formula & space group & system & observed & functional & remark & result \\
\hline
vanadyl molybdate (VMoO5) & No. 85 & - & ordered moment = 0.41 μB (for V, 2 K, neutron powder diffraction) & AK13 & - & largest spin moment on one atom 1.061 μB \\
Sn4OF6 & P212121 & (010) surface, 10.7 Å film & - & BLYP & - & electron affinity 2.12 eV \\
vacancy-ordered double perovskite rubidium hafnium chloride & No. 225 & Sc(Hf), 1 in 4 & - & hybrid DFT (HSE06) & doubtful & net spin moment of the cell 1 μB \\
AlBiS2 & No. 12 & Sn(Al), 1 in 8 & - & DFT (PBEsol) & - & density of states within about 0.4 eV of the Fermi level 0.137 states/eV per atom \\
Ti2Nb2CN3 & No. 99 & (110) facet, 8.7 Å film & - & hybrid DFT (HSE06) & - & density of states within about 0.2 eV of the Fermi level 0.288 states/eV per atom \\
W3Si5C8 & No. 6 & B(C) (site 7 of 8), 1 in 16 & - & DFT (r2SCAN) & - & substitution energy 0.68 eV \\
Zr8N2O3 & No. 12 & - & - & DFT (PBEsol) & without LO-TO splitting & top optical phonon 563 cm-1 \\
SrAcFeO4 & No. 107 & neutral H(i), 35-atom cell & - & DFT (PBEsol) & - & density of states within about 0.4 eV of the Fermi level 0.334 states/eV per atom; spin polarisation near the Fermi level -56.19 %; net spin moment of the cell 16.06 μB; largest spin moment on one atom 2.893 μB \\
ordered Cd0.25Hg0.25Zn0.5Te0.25Se0.75 & No. 6 & - & - & HSE12 & doubtful: it includes the strain energy of another functional's geometry & energy of mixing from CdHgZn2Te4 and CdHgZn2Se4 in the Pm structure 22.89 meV/atom \\
Ta2CN & P3m1 & (11-20) surface, 6.5 Å film & - & DFT (r2SCAN) & - & work function 3.95 eV \\
RbNaCuP & No. 11 & neutral V(P), 32-atom cell & - & DFT (r2SCAN) & - & mean outward shift of the defect site's first shell of neighbours -0.060 Å; largest shift of a host atom 0.364 Å \\
Ta3WCo8 & No. 156 & Hf(Ta) (next to 12 Co, 1 Ta and 3 W), 1 in 9 & - & r2SCAN+SOC & doubtful: it includes the strain energy of another functional's geometry & substitution energy -0.13 eV \\
tungsten(VI) oxide (WO3) & No. 113 & Ir(W), 1 in 8 & - & hybrid DFT (HSE06) & - & theoretical gap between filled and empty levels 1.262 eV; net spin moment of the cell 3 μB; largest spin moment on one atom 1.334 μB \\
ScHfCu & - & (100) film, about 8 Å thick, with Ni for the outermost Cu & - & MGGAC & - & net moment 0.10 μB/atom \\
Zr6FeAs2 & P-62m & - & - & DFT (PBEsol) & - & density of states within about 0.4 eV of the Fermi level 0.892 states/eV per atom; shear modulus (Hill average) 65.75 GPa; Young's modulus (Hill average) 169.7 GPa; elastic constant C11 218.0 GPa; elastic constant C12 88.55 GPa; elastic constant C13 101.8 GPa \\
VB3 & No. 12 & (001) facet, 5.5 Å film & - & DFT (r2SCAN) & - & work function 4.42 eV \\
CdZn2P2 & No. 12 & - & - & DFT (PBEsol) & - & density of states within about 0.4 eV of the Fermi level 0.151 states/eV per atom \\
TiSe2 & R-3m & sheet, 3 layers & - & rVV10 & - & cleavage energy 0.41 J/m2 \\
KAgF3 & Pnma & (100) surface, 9.2 Å film & - & DFT (r2SCAN) & - & mean distance to the nearest neighbour 2.178 Å; distance between the film's outermost nuclei 8.157 Å; shortest distance between two atoms 2.014 Å \\
HfNbSn & No. 139 & (001) facet, 15.2 Å film & - & BEEF-vdW & doubtful: it includes the strain energy of another functional's geometry & surface energy 1.19 J/m2 \\
TaRuCu2 & No. 139 & (100) facet, 9.1 Å film & - & DFT (PBEsol) & - & density of states within about 0.2 eV of the Fermi level 0.591 states/eV per atom \\
iridium monoboride (IrB) & No. 187 & (11-20) facet, 13.6 Å film & - & SOGGA & - & work function 5.37 eV \\
vanadium (V) & No. 223 & (001) facet, 6.5 Å film & V (bcc, Im-3m): mean surface energy = 2.5 J/m² & hybrid DFT (HSE06) & doubtful: it includes the strain energy of another functional's geometry & surface energy 2.96 J/m2 \\
LaIrGe2 & No. 63 & (001) facet, 8.7 Å film & - & DFT (PBEsol) & - & density of states within about 0.2 eV of the Fermi level 0.613 states/eV per atom \\